We ran HSEsol on In₆Ba₄O₁₃ [Iba2] and found that its volume per atom is 15 A^3/atom. Experimentally, In6Ba4O13 (Iba2) has a volume of 15.51 Å³/atom (diffraction). We ran DFT (r2SCAN) on the (211) surface of Zr3TiO8 [P-1] and found that its specific surface energy is 1.1 J m⁻². When titanium (Ti) [P4₁32] (no spin) is calculated with DFT (r2SCAN), the heat of formation is 0.1 eV atom⁻¹. We ran RPA, on RPBE's structures on a MoTa₄C₄(001) slab [I4/m] and found that its E_ads^RPA(CO) is -1.70 eV. We ran DFT (r2SCAN) on SmTlS₂ [R3̄m] and found that its volume per atom is 27 A^3/atom. We ran DFT (r2SCAN) on Hf₄S [P2/c] and found that its elongation of the Wulff shape is 1.04, its equilibrium morphology flatness is 1.08, its surface area fraction of the dominant form on the equilibrium crystal shape is 34.6 %, its average surface energy γ_avg of the Wulff particle is 1.57 J m⁻², its formation energy E_f of 5 nm NPs is -0.355 eV atom⁻¹ and its sphericity of the Wulff shape is 0.91. We ran B3LYP on W₈CaBa₇O₃₂ [I4̄] and found that its calculated E_gap is 6.5 eV. When the (0001) surface of PtAg5 [P-62m] is calculated with DFT (r2SCAN), the r2SCAN energy change on adsorption of H₂S without dissociation is -0.55 eV. We ran r2SCANh on rhodium diarsenide (RhAs₂) [P2₁/c] and found that its calculated smallest direct gap is 0.89 eV, its calculated fundamental gap including spin–orbit effects is 0.76 eV, its density ρ is 8.11 g cm⁻³ and its energy above the convex hull of competing phases is -68 meV atom⁻¹. In the lab, RhAs2 (P21/c) shows an optical gap of 1.15 eV (300 K, direct) and a density of 8.127 g/cm³ (arsenopyrite, 298 K). We ran RPBE on a SnAlPt₆(112) slab [P4/mmm] and found that its adsorption energy of intact H₂O (RPBE) is -0.25 eV. When ZrUC₂ [R3̄m] is calculated with r2SCAN+rVV10, the magnetization M is 0.0 μ_B/atom. We ran hybrid DFT (HSE06) on Cu3AuGa4Te8 [P1] and found that its calculated E_gap is 1.1 eV. We ran RPBE on a Sn₃Ni₂₀B₆(110) slab [Fm3̄m] (no spin) and found that its vacuum work function is 4.6 eV. When HgRbSbSe₃ [P2₁/c] is calculated with hybrid DFT (HSE06), the calculated E_gap is 1.8 eV. Experimentally, it has an optical gap of 1.7 eV (roughly, at an unstated temperature, by diffuse reflectance). When CuSbS₃ [R3̄] is calculated with hybrid DFT (HSE06), the calculated E_gap is 0.9 eV. When CdBaSiSe₄ [Ama2] is calculated with hybrid DFT (HSE06), the volume per atom is 30 A^3/atom. When scheelite-type samarium orthoarsenate is calculated with DFT (r2SCAN), the fully quasi-harmonic mean linear thermal expansivity at T = 300 K computed with r2SCAN is 6.9 ppm/K and the fraction of the positive contribution to thermal expansion canceled by modes with negative Grüneisen parameters at 300 K (r2SCAN) is 0.00 %. When a Ti₉ZrSc₈B₃₆(101̄4) slab [R3̄m] is calculated with DFT (r2SCAN), the vacuum work function is 4.0 eV. We ran BEEF-vdW, on RPBE's structures on a GaPd₂La₂(001) slab [Immm] and found that its ΔE_ads of H* (DFT, BEEF-vdW) is -0.28 eV, its ΔE_CO* (BEEF-vdW) is -0.99 eV and its BEEF-vdW adsorption energy difference E_ads(H) − E_ads(CO) is 0.71 eV. When the (10-12) surface of SrSiTeO6 [P312] is calculated with DFT (r2SCAN) (remark: may be polar), the specific surface energy is 1.1 J m⁻². When a GaCu₄Ce(131) slab [Cmmm] is calculated with DFT (r2SCAN), the vacuum work function is 3.5 eV. When SnUO [P4/nmm] is calculated with HSE06+D3, the volume per atom is 20 A^3/atom. When Zn3FeSn4P16O48 [P2] is calculated with DFT (r2SCAN), the volume per atom is 13 A^3/atom. When an Al₇Ca₂(101̄7) slab [R3̄m] is calculated with DFT (r2SCAN), the vacuum work function is 3.5 eV.